First-principles data

| Compound | Space group | Method | Cell volume per atom [Å3/atom] | measured |
|---|---|---|---|---|
| Na2O2 | P-62m | PBE0 | 12.3 | volume 12.48 Å³/atom (diffraction) |
| PdTe2 | P-3m1 | rVV10 | 26.2 | volume 23.90 Å³/atom (113 K, diffraction) |
| clinopyroxene CaFeSi2O6 | - | r2SCAN+D3 | 11.1 | volume 11.27 Å³/atom (298 K, diffraction) |
| hexagonal LaCu2 | P6/mmm, #191 | revTPSS | 20.0 | volume 20.81 Å³/atom (diffraction) |
| stibnite Sb2S3 | - | revPBE+D3 | 22.6 | volume 24.16 Å³/atom (diffraction) |
| rhombohedral In(OH)3 | R-3, #148 | r2SCAN+D3 | 9.0 | - |
| trigonal Pb5Ge3O11 | P3, #143 | BEEF-vdW | 18.5 | volume 16.95 Å³/atom (298 K, diffraction) |
| NiNb2O6 | Pbcn | vdW-DF3-opt2 | 11.1 | volume 11.09 Å³/atom (diffraction) |
| cubic HoPt3 | Pm-3m, #221 | r2SCAN+D4 | 16.8 | volume 16.78 Å³/atom (diffraction) |
| ZnAl2O4 spinel | - | r2SCAN+rVV10 | 9.4 | volume 9.44 Å³/atom (diffraction) |
| tetragonal CsAuCl3 perovskite | I4/mmm, #139 | r2SCAN meta-GGA | 30.5 | volume 30.49 Å³/atom (diffraction) |
| long-period superstructure ε-Cu3Sn | - | DFT (PBE) | 14.6 | volume 14.29 Å³/atom (293 K, diffraction) |
| omeiite (OsAs2) | - | BEEF-vdW | 17.6 | volume 16.66 Å³/atom (298 K, diffraction) |
| tetragonal Tl4PbTe3 | I4/mcm, #140 | MS2 | 31.3 | volume 31.96 Å³/atom (diffraction) |
| LaAu | Pnma | DFT (PBE) | 27.9 | - |
| L12 Mn3Ir | - | revTPSS | 12.2 | - |
| cubic CaF2 | Fm-3m, #225 | optB86b-vdW | 13.5 | volume 13.59 Å³/atom (diffraction) |
| monoclinic GaCl3 | C2/m, #12 | DFT (PBEsol) | 31.7 | volume 29.31 Å³/atom (diffraction) |
| monoclinic Ba2TiO4 | P21/c, #14 | HSEsol | 17.2 | volume 17.65 Å³/atom (diffraction) |
| paraguanajuatite (Bi2Se3) | - | r2SCANh | 30.1 | volume 28.38 Å³/atom (diffraction) |
| orthorhombic CaCl2 | Pnnm, #58 | PET-OMATPES (a learned potential that was trained on r2SCAN), at its own relaxed structure and not DFT's | 28.2 | volume 28.09 Å³/atom (diffraction) |
| tetragonal Na2Ti2Sb2O | I4/mmm, #139 | vdW-DF3-opt2 | 20.1 | volume 20.40 Å³/atom (diffraction) |
| geikielite (MgTiO3) | R-3 | AM05 | 10.2 | volume 10.26 Å³/atom (diffraction) |
| Ba3Tb2P4S16 | Pbcn | rev-vdW-DF2 | 24.6 | volume 24.74 Å³/atom (293 K, diffraction) |